First-principles data

Ti4AuZnC2 (space group P-6m2, #187)
functional: SevenNet-0 (machine-learned potential)
lowest optical phonon at the zone centre (negative if imaginary): 58.60 cm⁻¹

ScNbO4 (scandium niobate) (space group C2/m, #12)
functional: DFT (r2SCAN)
remark: without LO-TO splitting
top optical phonon: 865 cm⁻¹

ordered AlP0.25Sb0.75 (space group Amm2, #38)
functional: PET-OMAD-S (machine-learned potential)
volume: 26.7 Å³ per atom

B2Se2ClF (space group Amm2, #38)
functional: MGGAC
hole mass (harmonic mean over directions): 0.929 m_e

Rb3LuBrCl5 (space group P1, #1)
functional: hybrid DFT (HSE06)
calculated band gap: 5.99 eV

MgPt2In (space group I4/mmm, #139), -1.5% isotropic strain within the (001) plane
functional: SevenNet-l3i5 (machine-learned potential)
lowest optical phonon at the zone centre (negative if imaginary): 90.70 cm⁻¹

Ca2TeF2 (space group I4/mmm, #139)
functional: DFT (r2SCAN)
density: 4.165 g/cm³
mean distance to the nearest neighbour: 2.553 Å
lattice constant a: 3.963 Å
lattice constant c: 12.48 Å
mean distance from the Ca site to its 4 nearest neighbours: 2.351 Å

CrP (chromium phosphide) (space group I4_1md, #109), at the lattice parameters of VP
functional: hybrid DFT (HSE06)
density of states within about 0.2 eV of the Fermi level: 0.309 states/eV per atom
spin polarisation near the Fermi level: -24.61 %
largest spin moment on one atom: 1.690 μB

CaMg2Sb2 (space group P-3m1, #164), uniaxial strain ∥ [11-20]: +1.5%, transverse dimensions constant
functional: hybrid DFT (HSE06)
calculated band gap: 1.23 eV

CaNiGeH (space group P4/nmm)
functional: DFT (PBEsol)
volume: 14.7 Å³ per atom
lab value: volume = 15.56 Å³/atom (diffraction)

Zr3Ru6Sn2Ge (space group Immm, #71)
functional: DFT (r2SCAN)
volume: 16.2 Å³ per atom

ordered Cd0.25Hg0.5Zn0.25Te0.5S0.5 (space group Amm2, #38)
functional: MACE-MPA-0 (machine-learned potential)
transverse speed of sound in a polycrystal: 1.507 km/s
elastic Debye temperature: 162.4 K

Co3Al (space group Fm-3m, #225)
functional: DFT (r2SCAN)
density of states within about 0.2 eV of the Fermi level: 0.708 states/eV per atom
mean Fermi velocity: 3.645 10⁵ m/s
spin polarisation near the Fermi level: -57.57 %
largest spin moment on one atom: 2.077 μB

PtCu2Al (space group P4/mmm, #123)
functional: vdW-DF
remark: without LO-TO splitting
top optical phonon: 260 cm⁻¹

LaInAlGe2 (space group P3m1), on the lattice of SrInAlGe2
functional: WC
density of states within about 0.2 eV of the Fermi level: 0.467 states/eV per atom

NbZnPt2 (space group P4/mmm, #123)
functional: hybrid DFT (HSE06)
volume: 15.4 Å³ per atom